First-principles data

GeBiSbTe4 (No. 160) by rVV10 => formation enthalpy -0.15 eV atom⁻¹
δ-TiN by PBEsol (remark: doubtful: it includes the strain energy of another functional's geometry) => formation enthalpy -1.97 eV atom⁻¹ [experiment: formation enthalpy = -338 kJ/mol (rock-salt (B1), 293 K)]
YInSc4AlN7 (No. 44) by PBE => formation enthalpy -1.35 eV atom⁻¹
Zr4AlPb (P-6m2) by PBE (remark: doubtful: it includes the strain energy of another functional's geometry) => formation enthalpy -0.25 eV atom⁻¹
VTiSi4 (No. 12) by revPBE (remark: doubtful: it includes the strain energy of another functional's geometry) => formation enthalpy -0.37 eV atom⁻¹
TiNbN2 (I41/amd) by PBEsol => formation enthalpy -1.59 eV atom⁻¹
Ga4TeSe3 (Cm) by PET-OMat-S+D3(BJ) (machine-learned potential) => formation enthalpy -0.48 eV atom⁻¹
SnGeSi2O8 (No. 44) by r2SCAN => formation enthalpy -2.29 eV atom⁻¹
Si2GeSn (No. 160) by PBE => formation enthalpy 0.13 eV atom⁻¹
demicheleite-(Cl) (BiSCl) by PBE+D3(BJ) => formation enthalpy -0.79 eV atom⁻¹ [experiment: formation enthalpy = -208 kJ/mol (give or take 0.023, at 298 K, from decomposition pressures)]
SrLaPd4As4 (No. 12) by PET-OMat-S (machine-learned potential) => formation enthalpy -0.84 eV atom⁻¹
LaAsI6 (No. 146) by rev-vdW-DF2 (remark: doubtful: it includes the strain energy of another functional's geometry) => formation enthalpy -1.15 eV atom⁻¹
ZrSnSiGeO8 (No. 47) by SevenNet-0 (machine-learned potential) => formation enthalpy -2.16 eV atom⁻¹
Cu2Hf3Zr (Cm) by r2SCAN (remark: doubtful: it includes the strain energy of another functional's geometry) => formation enthalpy -0.07 eV atom⁻¹
Si2CO6 (No. 21) by PBE+D3 (remark: doubtful: it includes the strain energy of another functional's geometry) => formation enthalpy -2.10 eV atom⁻¹
CuPt-ordered In2AsSb (No. 160) by SevenNet-0 (machine-learned potential) => formation enthalpy -0.16 eV atom⁻¹
Rb2Pt3S4 (No. 69) by PET-OMat-S (machine-learned potential) => formation enthalpy -0.72 eV atom⁻¹
Co2Si-type Ni2Ge by PBEsol => formation enthalpy -0.36 eV atom⁻¹ [experiment: formation enthalpy = -111 kJ/mol]
Ni3Zn3Ge2 (Pmm2) by r2SCAN => formation enthalpy -0.04 eV atom⁻¹
In3Al2GaN6 (Cm) by MACE-MPA-0 (machine-learned potential) => formation enthalpy -0.45 eV atom⁻¹
YScO3 (No. 156) by PBE => formation enthalpy -3.45 eV atom⁻¹
Ca2GeO4 (No. 14) by PBEsol => formation enthalpy -2.61 eV atom⁻¹
InS (No. 160) by LAK (remark: doubtful: it includes the strain energy of another functional's geometry) => formation enthalpy -0.82 eV atom⁻¹ [experiment: InS (Pnnm): formation enthalpy = -138.1 kJ/mol (298.15 K)]
α′-Ag3In by r²SCAN+SOC (remark: doubtful: it includes the strain energy of another functional's geometry) => formation enthalpy -0.03 eV atom⁻¹